crystal	space group	system	experiment	functional	remark	result
LiBiZr2O6	No. 12	-	-	MACE-MPA-0 (machine-learned potential)	without LO-TO splitting	highest optical phonon frequency at Γ 731 cm-1
ZrVMo2	P2/m	-	-	DFT (PBE)	-	computed band gap E_g 0.00 eV
PdNiAu2Sn4	P-3m1	+1.2% biaxial strain in the (0001) plane	-	MACE-MPA-0 (machine-learned potential)	-	volume per atom 21.6 Å³ per atom
PbGe2SiO8	No. 47	-	-	DFT (PBEsol)	-	formation enthalpy -1.60 eV atom⁻¹
Sr2MnCoO6	No. 123	-	-	DFT (LDA)	-	net spin moment 0.49 μ_B/atom
MoRu9	No. 187	under biaxial strain of -1% in the (0001) plane	-	DFT (r2SCAN)	-	lattice parameter a 2.688 Å; lattice parameter c 21.58 Å; crystallographic density D_x 12.36 g/cm3; average nearest-neighbor distance 2.643 Å; minimum distance from Ru to its nearest neighbors 2.631 Å; distance from Ru to its farthest first-shell neighbor 2.730 Å
K2IBr	No. 123	-	-	SevenNet-0 (machine-learned potential)	-	lowest zone-center optical phonon frequency (negative if imaginary) 30.66 cm-1
Mg2SSe	Cm	-	-	DFT (r2SCAN)	-	computed band gap E_g 3.55 eV
InB2AlP4	No. 38	+2% axial strain in the [001] direction	-	DFT (r2SCAN)	-	volume per atom 17.0 Å³ per atom
cupric chromate	-	sheet	-	DFT (PBEsol)	doubtful	max. atomic spin moment m_s 0.249 μB
NbRuCoAl	No. 99	-	-	DFT (PBE)	-	average DOS within approximately ±0.2 eV of the Fermi level 0.735 states/eV per atom; Fermi-surface average of v_F 2.827 10⁵ m/s
Ti3CrCN3	No. 8	-3% axial strain in the [001] direction	-	DFT (r2SCAN)	-	distance from Ti to its farthest first-shell neighbor 2.169 Å; avg. transverse strain ε_T 0.672 %
Cr4C3N	No. 221	-	-	DFT (PBEsol)	not the ground state	average DOS within approximately ±0.2 eV of the Fermi level 0.907 states/eV per atom; spin polarization near the Fermi level 42.26 %; isotropic shear modulus μ (Hill approximation) 138.2 GPa; Young's modulus E in the Hill approximation 357.4 GPa; elastic stiffness c11 603.8 GPa; elastic stiffness c12 128.6 GPa
W3MoGeSi7	Pmm2	-	-	DFT (PBEsol)	-	formation enthalpy -0.43 eV atom⁻¹
B2 YMg	No. 221	-	a = 3.79 Å (CsCl type, 298 K)	DFT (PBEsol)	-	crystallographic density D_x 3.552 g/cm3; average nearest-neighbor distance 3.251 Å; lattice parameter a 3.755 Å; avg. NN distance at the Mg site (8 neighbors) 3.251 Å
rock-salt gallium mononitride	No. 225	-	GaN (P63mc): volume 11.52 Å³/atom (diffraction)	PET-MAD-S 1.6+D3(BJ) (machine-learned potential)	-	volume per atom 9.3 Å³ per atom
PbSnSSe	No. 160	under biaxial strain of -0.8% in the (0001) plane	-	PBE+SOC	-	strain energy E_s 0.783 meV per atom; ⟨σ_∥⟩ (tension positive) -0.591 GPa
WSSe	No. 160	-	WSSe (R3m): optical gap 1.84 eV (film, 1 layer, photoluminescence band centre)	PBE0@PBE	-	computed band gap E_g 1.90 eV
HfMoN2	No. 164	-	-	DFT (PBEsol)	doubtful	average DOS within approximately ±0.2 eV of the Fermi level 0.259 states/eV per atom
Sr2SeSO2	No. 9	-	-	DFT (PBEsol)	-	lattice parameter a 15.07 Å; lattice parameter b 8.260 Å; lattice parameter c 9.799 Å; interaxial angle β in the conventional cell 124.7 °
ZnCr2O4	I41/amd	+2.25% biaxial strain in the (001) plane, other dimensions held	-	DFT (PBEsol)	-	effective mass of electrons 0.86 m0
CuAlSn2O6	No. 25	-	-	DFT (LDA)	doubtful	average DOS within approximately ±0.2 eV of the Fermi level 0.148 states/eV per atom
Pb2ZrNbO6	R3m	-	-	SevenNet-l3i5 (machine-learned potential)	-	volume per atom 14.6 Å³ per atom
Al7InN4P4	Cm	+2% biaxial strain in the (010) plane	-	r2SCAN+D3(BJ)	-	computed E_g^dir 0.465 eV
TaMoN	No. 129	-	-	DFT (PBE)	-	formation enthalpy -0.76 eV atom⁻¹
trigonal Te	P3121	+3% biaxial strain in the (0001) plane, other dimensions held	-	PET-OMat-S+D3(BJ) (machine-learned potential)	-	lowest zone-center optical phonon frequency (negative if imaginary) 80.98 cm-1
NiAgIn	P63/mmc	on the lattice of NiCuIn	-	DFT (PBEsol)	-	average DOS within approximately ±0.2 eV of the Fermi level 0.451 states/eV per atom; max. atomic spin moment m_s 0.000 μB
TaW2MoS8	No. 25	[100]–[001] shear strain: +2.25%	-	GFN1-xTB (tight binding)	-	average DOS within approximately ±0.4 eV of the Fermi level 0.280 states/eV per atom; strain energy E_s 1.802 meV per atom; shear stress 1.523 GPa
Ce4AuPdCu2	No. 47	-	-	DFT (PBE)	-	formation enthalpy -0.30 eV atom⁻¹
Ge2SSe	Amm2	at 1 GPa	Ge2SSe (alloy, Pnma) at ambient pressure: band gap 1.38 eV (polarised absorption and photoreflectance)	PBE0@PBE	-	computed band gap E_g 1.64 eV
Sc3GaN4	No. 139	-	-	DFT (PBE)	-	elastic stiffness c33 334.9 GPa; elastic stiffness c44 156.5 GPa; Poisson's ratio ν_H in the Hill approximation 0.218; polycrystalline longitudinal elastic wave velocity v_l 8.789 km/s; speed of sound (shear waves, polycrystal) 5.275 km/s; elastic Debye temperature θ_D 777.9 K
La3Ge2N3O4	Immm	-	-	DFT (PBE)	-	effective mass of electrons 0.27 m0